{"compound": "Ba2CuScO4", "space_group": "P4/mmm", "method": "r2SCAN+U ΔSCF, scaled to measurement", "estimated position of the lowest-energy 4f–5d absorption of trivalent cerium [eV]": 2.18}
{"compound": "tetragonal O1 Po1 Sr2", "space_group": "No. 129", "method": "r2SCAN+U ΔSCF, scaled to measurement", "estimated position of the lowest-energy 4f–5d absorption of trivalent cerium [eV]": 2.44}
{"compound": "orthorhombic Al1 Ca1 F1 O4 Sr2", "space_group": "No. 69", "method": "r2SCAN+U ΔSCF, scaled to measurement", "estimated position of the lowest-energy 4f–5d absorption of trivalent cerium [eV]": 3.33}
{"compound": "Sr2BN2I", "space_group": "P21/m", "method": "r2SCAN+U ΔSCF, scaled to measurement", "estimated position of the lowest-energy 4f–5d absorption of trivalent cerium [eV]": 2.76}
{"compound": "CLYC (Cs2LiYCl6)", "method": "r2SCAN+U ΔSCF, scaled to measurement", "estimated position of the lowest-energy 4f–5d absorption of trivalent cerium [eV]": 3.60}
{"compound": "Gd2SiO5", "space_group": "P21/c", "method": "PBEsol ΔSCF, scaled to measurement", "estimated position of the lowest-energy 4f–5d absorption of trivalent cerium [eV]": 3.38}
{"compound": "Ba2Zn2(AsO4)2(TeO3)", "space_group": "P21/c", "method": "r2SCAN+U ΔSCF, scaled to measurement", "estimated position of the lowest-energy 4f–5d absorption of trivalent cerium [eV]": 4.14}
{"compound": "calcite CaCO3", "space_group": "No. 167", "method": "r2SCAN+U ΔSCF, scaled to measurement", "estimated position of the lowest-energy 4f–5d absorption of trivalent cerium [eV]": 3.85}
{"compound": "orthorhombic LaLuO3", "system": "site: Lu", "method": "r2SCAN+U ΔSCF, scaled to measurement", "estimated position of the lowest-energy 4f–5d absorption of trivalent cerium [eV]": 2.46}
{"compound": "rhombohedral Cs4 H6 Sr1", "space_group": "No. 167", "method": "r2SCAN+U ΔSCF, scaled to measurement", "estimated position of the lowest-energy 4f–5d absorption of trivalent cerium [eV]": 2.20}
{"compound": "monetite (CaHPO4)", "space_group": "No. 1", "method": "r2SCAN+U ΔSCF, scaled to measurement", "estimated position of the lowest-energy 4f–5d absorption of trivalent cerium [eV]": 3.80}
{"compound": "monoclinic Ba2 Cl1 F7 Zn2", "space_group": "No. 11", "method": "PBEsol ΔSCF, scaled to measurement", "estimated position of the lowest-energy 4f–5d absorption of trivalent cerium [eV]": 4.29}
{"compound": "triclinic Ba11 O23 W4", "space_group": "No. 1", "method": "r2SCAN+U ΔSCF, scaled to measurement", "estimated position of the lowest-energy 4f–5d absorption of trivalent cerium [eV]": 2.60}
{"compound": "tetragonal Al1 Br1 Ca2 O3", "space_group": "No. 129", "method": "r2SCAN+U ΔSCF, scaled to measurement", "estimated position of the lowest-energy 4f–5d absorption of trivalent cerium [eV]": 3.42}
{"compound": "rhombohedral Gd1 K1 S2", "space_group": "No. 166", "method": "PBEsol ΔSCF, scaled to measurement", "estimated position of the lowest-energy 4f–5d absorption of trivalent cerium [eV]": 2.66}
{"compound": "SrB2O4", "space_group": "Pbcn", "method": "r2SCAN+U ΔSCF, scaled to measurement", "estimated position of the lowest-energy 4f–5d absorption of trivalent cerium [eV]": 3.94}
{"compound": "Ca4Al2Si2O11", "space_group": "C2", "method": "r2SCAN+U ΔSCF, scaled to measurement", "estimated position of the lowest-energy 4f–5d absorption of trivalent cerium [eV]": 3.92}
{"compound": "orthorhombic Ca2 N3 P1", "space_group": "No. 64", "method": "r2SCAN+U ΔSCF, scaled to measurement", "estimated position of the lowest-energy 4f–5d absorption of trivalent cerium [eV]": 2.39}
{"compound": "hexagonal Ca10 F2 O24 S3 Si3", "space_group": "No. 174", "method": "r2SCAN+U ΔSCF, scaled to measurement", "estimated position of the lowest-energy 4f–5d absorption of trivalent cerium [eV]": 3.90}
{"compound": "monoclinic Al2 La4 O9", "space_group": "No. 14", "method": "r2SCAN+U ΔSCF, scaled to measurement", "estimated position of the lowest-energy 4f–5d absorption of trivalent cerium [eV]": 3.12}
{"compound": "orthorhombic Br1 Se1 Y1", "space_group": "No. 59", "method": "PBEsol ΔSCF, scaled to measurement", "estimated position of the lowest-energy 4f–5d absorption of trivalent cerium [eV]": 3.20}
{"compound": "trigonal Ba1 Ge1 O8 P2", "space_group": "No. 147", "method": "r2SCAN+U ΔSCF, scaled to measurement", "estimated position of the lowest-energy 4f–5d absorption of trivalent cerium [eV]": 4.29}
{"compound": "monoclinic Li4 N6 Si2 Sr3", "space_group": "No. 12", "method": "r2SCAN+U ΔSCF, scaled to measurement", "estimated position of the lowest-energy 4f–5d absorption of trivalent cerium [eV]": 2.23}
{"compound": "orthorhombic Gd2Si2O7", "space_group": "No. 62", "method": "r2SCAN+U ΔSCF, scaled to measurement", "estimated position of the lowest-energy 4f–5d absorption of trivalent cerium [eV]": 3.75}